Computed values

According to HSE06 hybrid DFT, luzonite (Cu3AsS4) has a lowest optical phonon at the zone centre (negative if imaginary) of 68.65 cm⁻¹.
According to BLYP, Li2GeSe3 in Imm2, No. 44 has a calculated band gap of 0.53 eV.
According to r2SCAN meta-GGA, Pb2BiInS5 in Cmc2_1, No. 36 has a hole mass (harmonic mean over directions) of 0.593 m_e.
At the DFT (PBEsol) level, BaInSiH in P3m1 shows a bulk modulus of 46 GPa.
According to DFT (PBEsol), alpha-cristobalite-like CO2 has a lowest optical phonon at the zone centre (negative if imaginary) of 158.3 cm⁻¹, a mean lattice thermal conductivity at 300 K of 44.72 W/(m K), a lattice thermal conductivity across the c axis at 300 K of 43.99 W/(m K), a lattice thermal conductivity along the c axis at 300 K of 46.19 W/(m K) and a mean lattice thermal conductivity at 300 K with a single isotope of each element of 44.82 W/(m K).
At the TM level, Ba4Co2Ag2CN in I4/mmm, No. 139 shows a density of states within about 0.4 eV of the Fermi level of 0.548 states/eV per atom.
At the SevenNet-l3i5 (machine-learned potential) level, TaNiCu4 in F-43m, No. 216 shows a shear modulus (Hill average) of 46.31 GPa, a Young's modulus (Hill average) of 130.8 GPa, an elastic constant C11 of 318.4 GPa, an elastic constant C12 of 212.2 GPa, an elastic constant C44 of 42.25 GPa and a Poisson's ratio (Hill average) of 0.412.
According to GAM, Th3P4-type Zr3N4 (+1% (110) biaxial strain) has a lowest optical phonon at the zone centre (negative if imaginary) of 102.6 cm⁻¹.
At the r2SCAN meta-GGA level, KAlTe2 in I4/mcm shows a formation energy of -0.96 eV/atom.
At the HSE06 hybrid DFT level, Ta4Pd in Fmmm, No. 69 (remark: without LO-TO splitting) shows a highest zone-center phonon of 181 cm-1.
According to CHGNet 0.3.0 (machine-learned potential), Pd4InGaAl4 in C2/m, No. 12 (ε_[001] = -2%, uniaxial) (remark: doubtful: it relaxed to a cell whose proportions differ from the given one's by over 8%; without LO-TO splitting) has a highest zone-center phonon of 243 cm-1.
In experiments on Li3NbO4 (phase not stated), the static permittivity is 15.8 (ceramic, at microwave frequency, sintered at 930 °C for 2 h). According to r2SCAN meta-GGA, Li3NbO4 in I-42m has a static dielectric constant of 6.3.
At the DFT-LDA level, AlIn6GaN8 in P3m1, No. 156 (using the ScIn6GaN8 cell parameters) (remark: doubtful: the gap is so narrow that the bands may be crossed or inverted) shows a calculated smallest direct gap of 0.033 eV.
At the SevenNet-l3i5 (machine-learned potential) level, BaSr2In4O9 in R32, No. 155 (remark: doubtful: the cell and its end members may not have kept one structure) shows an energy of mixing from Ba3In4O9 and Sr3In4O9 in the R32 structure of -3.411 meV/atom.
At the DFT (PBEsol) level, ZrCuGe2 in P4/nmm, No. 129 shows a volume of 16.1 Å³/atom.
According to HSE06 hybrid DFT, Ta8Co3Si in P422, No. 89 has a longitudinal speed of sound in a polycrystal of 4.950 km/s, a transverse speed of sound in a polycrystal of 2.511 km/s and an elastic Debye temperature of 336.1 K.
At the r2SCAN meta-GGA level, SrSeO4 in I41/a (remark: without LO-TO splitting) shows a highest zone-center phonon of 872 cm-1.
According to DFT (PBEsol), ordered AlAs0.8Sb0.2 in I-4m2, No. 119 (ε_[001] = -0.5%, uniaxial) has a volume of 24.1 Å³/atom.
At the HSE06 hybrid DFT level, TaAg2Cu3 in P4mm, No. 99 shows a lowest optical phonon at the zone centre (negative if imaginary) of 70.17 cm⁻¹.
According to DFT (PBEsol), Cd2HgS2Te in P3m1, No. 156 has a formation energy of -0.37 eV/atom.
At the HSE06 hybrid DFT level, Ta2Mn in I4/mcm, No. 140 shows a formation energy of 0.33 eV/atom.
At the MACE-MPA-0 (machine-learned potential) level, BaGa2O4 in Ama2, No. 40 shows a bulk modulus of 72 GPa.
At the HSEsol level, CaYCuAl in F-43m, No. 216 shows an elastic constant C44 of 46.96 GPa, a Poisson's ratio (Hill average) of 0.277, a longitudinal speed of sound in a polycrystal of 4.858 km/s, a transverse speed of sound in a polycrystal of 2.700 km/s and an elastic Debye temperature of 315.5 K.
At the DFT (PBEsol) level, LaAuZn2Ga in Imm2, No. 44 shows a volume of 19.6 Å³/atom.
Experimentally, unstrained PtS (P42/mmc) has a volume of 18.36 Å³/atom (diffraction). At the GFN1-xTB (tight binding) level, PtS in P4_2/m, No. 84 (ε_[110] = -1.5%, uniaxial) shows a volume of 17.7 Å³/atom.
At the DFT (PBEsol) level, Ca2AuPd in P4/mmm, No. 123 shows an elastic Debye temperature of 227.4 K.
At the PET-OMat-S (machine-learned potential) level, CaIrSn in P4/nmm, No. 129 shows a formation energy of -0.55 eV/atom.
According to DFT (PBEsol), Rb2LaScS4 in P2/m, No. 10 has a volume of 26.7 Å³/atom.
At the DFT (PBEsol) level, Mg5Hg2S6Se in Imm2, No. 44 shows a hole mass (harmonic mean over directions) of 0.532 m_e.
At the r2SCAN+rVV10 level, Nb2IrCo5 in Amm2, No. 38 shows a calculated band gap of 0.00 eV.
At the HSEsol level, PtZr2S3Se3 in P3m1, No. 156 shows a calculated band gap of 0.81 eV.
In experiments on Sb2Se3 (Pnma), the smallest direct gap is 1.22 eV. According to r2SCAN+rVV10, Sb2Se3 in P-3m1, No. 164 has a calculated smallest direct gap of 0.266 eV.